Simulation summary

Task: estimate the DFT (PBEsol) result for HfTaV₂O₆ (R3, #146) (at p = 10 GPa).
Answer: volume per atom 10 Å^3/atom

Task: estimate the hybrid DFT (HSE06) result for SrPdIn₃Ga (Cm, #8) (uniaxial strain ε = -0.5% along [010]).
Answer: volume per atom 24 Å^3/atom

Task: estimate the r2SCAN+rVV10 result for Ni₂PtAl₃ (P3m1, #156).
Answer: volume per atom 13 Å^3/atom

Q: What does PET-OMat-S (machine-learned potential) give for CuBeSe₂ (I4̄2d, #122) (uniaxial strain ε = +0.5% along [110])?
A: The volume per atom is 19 Å^3/atom.

Q: What does PET-OMat-S (machine-learned potential) give for Mg₄RhPdGe₂ (P6̄m2, #187)?
A: The volume per atom is 18 Å^3/atom.

Task: estimate the DFT (LDA) result for Li₇Cu (Cmmm, #65).
Answer: volume per atom 16 Å^3/atom

Q: What does DFT (PBEsol) give for V₂Se₃ (P3̄1c, #163) (remark: doubtful: it relaxed to a cell whose proportions differ from the given one's by over 8%)?
A: The volume per atom is 18 Å^3/atom.

Task: estimate the r2SCAN+D3(BJ) result for C6H5IN2 (P-1).
Answer: volume per atom 13 Å^3/atom

Task: estimate the MACE-MPA-0+D3(BJ) (machine-learned potential) result for C₃H₆N₆O₅ (P2₁/c, #14) (at p = 6 GPa).
Answer: volume per atom 8 Å^3/atom
When C3H6N6O5 (P21/c) at ambient pressure is measured, the volume is 9.64 Å³/atom (173 K, diffraction).

Task: estimate the DFT (PBEsol) result for Sr2CuFeO3Se (P4/nmm).
Answer: volume per atom 15 Å^3/atom

Q: What does DFT (r2SCAN) give for MoMn₃Pd₁₂ (P4/mmm, #123)?
A: The volume per atom is 15 Å^3/atom.

Task: estimate the MS1 result for AuPt5 (C2/m) (at 16 GPa).
Answer: volume per atom 14 Å^3/atom

Q: What does rVV10 give for V₂TiReS₈ (Pm, #6)?
A: The volume per atom is 18 Å^3/atom.

Q: What does TPSS give for NbIr2 (P6/mmm)?
A: The volume per atom is 16 Å^3/atom.

Task: estimate the DFT (PBEsol) result for La₄Pb₂O (I4/mmm, #139) (uniaxial strain ε = -2.4% along [100]).
Answer: volume per atom 29 Å^3/atom

Task: estimate the DFT (PBEsol) result for epsilon-Bi₂O₃ (Pccn, #56) ((001) in-plane biaxial strain of -3.6%).
Answer: volume per atom 16 Å^3/atom
In the lab, unstrained Bi2O3 (Pccn) shows a volume of 17.62 Å³/atom (293 K, diffraction).